| formula | space group | case | functional | remark | result | expt. |
|---|---|---|---|---|---|---|
| zinc-blende SnC | F-43m | - | MACE-MPA-0 (machine-learned potential) | - | volume 16.1 Å^3/atom | - |
| In | R-3m | neutral B interstitial, 27-atom cell, from the pure elements | PBE | - | formation energy E_f 2.04 eV | - |
| TaWSe₄ | - | Fe_Ta in a sheet, 1-in-6 replacement | r2SCAN | doubtful: it includes the strain energy of another functional's geometry | substitution energy 2.17 eV | - |
| SnS₂ | Fd-3m | (001) facet, slab thickness = 10.5 Å | LDA | - | CBM depth below vacuum 5.43 eV | SnS2 (2H polytype, hexagonal layered, P-3m1): electron affinity = 4.16 eV (single crystal, (001) face, 300 K, IPES and XPS secondary electron cut-off) |
| thortveitite (Sc2Si2O7) | C2/m | - | PBEsol | - | unit-cell parameter a 6.486 Å; b 8.502 Å; unit-cell edge length c 4.703 Å | a = 6.503, b = 8.498, c = 4.682 Å (structure refinement, on the paper's own axes) |
| Hf3ZrSe6Te2 | Pm | - | PBE+D3(BJ) | - | calculated E_gap (HOMO-LUMO) 0.000 eV | - |
| ScAlN2 | R-3m | (10-10) surface, 4.4 Å film | RPBE | - | CBM depth below vacuum 3.07 eV | - |
| MnCo₂Au | Pmm2 | (110) facet, slab thickness = 6.4 Å | PBE | - | magnetization M 1.86 Bohr magnetons per atom | - |
| AcN | P6₃mc | (10-10) facet, slab thickness = 14.7 Å | r2SCAN | - | CBM depth below vacuum 1.59 eV | - |
| WSiC2 | P3m1 | neutral Si vacancy (site 1 of 2), 32-atom cell, from the pure elements | vdW-DF-C09 | doubtful: it includes the strain energy of another functional's geometry | formation energy E_f 6.09 eV | - |
| In3Ga3Se2STe3 | - | sheet | PET-OMAD-S (machine-learned potential) | - | ΔHf -0.33 eV per atom | - |
| NaCl-type LaAs | - | (001) facet, slab thickness = 6.2 Å | r2SCAN | - | ionization potential (IP) 3.76 eV | - |